Computed values

DD-RSH-CAM+SOC run on LaSeO3F (space group P-1) finished: calculated band gap = 7.86 eV
vdW-DF-cx run on Ti3TaN (space group Pm-3m) finished: Poisson's ratio (Hill average) = 0.282, longitudinal speed of sound in a polycrystal = 6.372 km/s, transverse speed of sound in a polycrystal = 3.513 km/s, elastic Debye temperature = 481.0 K
TASK run on InAuTi (space group F-43m, No. 216) finished: mean electron mass = 0.78 m_e
HSE06 run on Al2GaInSb2As2 (space group Cm, No. 8), +3.6% uniaxial strain along [010], other dimensions held (remark: without LO-TO splitting) finished: top optical phonon = 332 cm-1
r²SCAN run on palladium cobaltate (space group R-3m, No. 166), on the lattice of RhPdO2 finished: density of states within about 0.2 eV of the Fermi level = 0.210 states/eV per atom, mean Fermi velocity = 4.216 10⁵ m/s, Drude plasma energy (mean over directions) = 3.158 eV, Drude plasma energy (in the basal plane) = 3.858 eV, resistivity times mean free path, ρλ (mean over directions) = 25.78 10⁻¹⁶ Ω m², resistivity times mean free path, ρλ (in the basal plane) = 17.27 10⁻¹⁶ Ω m²; vs experiment: unstrained CoPdO2 (R-3m): plasma energy 0.285 eV (single crystal, along c, 295 K, polarized reflectance), plasma energy 4.09 eV (single crystal, in the basal plane, Drude fit to the optical conductivity)
r²SCAN run on L12 trinickel silicide, +1% uniaxial strain along [110] finished: lowest optical phonon at the zone centre (negative if imaginary) = 205.9 cm⁻¹
r²SCAN run on Cs2BrClF4 (space group P2/m, No. 10) finished: volume = 27.1 Å³/atom
r²SCAN+rVV10 run on SnAlNi (space group F-43m, No. 216) finished: volume = 16.9 Å³/atom
r²SCAN run on ZnSn2PbSe4 (space group Cm, No. 8) (remark: doubtful) finished: mean electronic relative permittivity = 10.73, long-wavelength refractive index (mean over directions) = 3.276
r²SCAN run on Pd4Mo (space group R-3m, No. 166), +1.5% biaxial strain in the (0001) plane, other dimensions held finished: density of states within about 0.2 eV of the Fermi level = 1.271 states/eV per atom, energy relative to the unstrained cell = 9.949 meV/atom, mean in-plane stress, positive in tension = 6.664 GPa
MACE-MPA-0 (machine-learned potential) run on Cu2LuLaO2Te2 (space group P4mm, No. 99) finished: elastic constant C44 = 3.61 GPa, Poisson's ratio (Hill average) = 0.395
SG4 run on Ti3SnC (space group Pm-3m) finished: density of states within about 0.2 eV of the Fermi level = 1.128 states/eV per atom, shear modulus (Hill average) = 44.15 GPa, Young's modulus (Hill average) = 121.4 GPa, elastic constant C11 = 217.8 GPa, elastic constant C12 = 133.6 GPa, elastic constant C44 = 45.59 GPa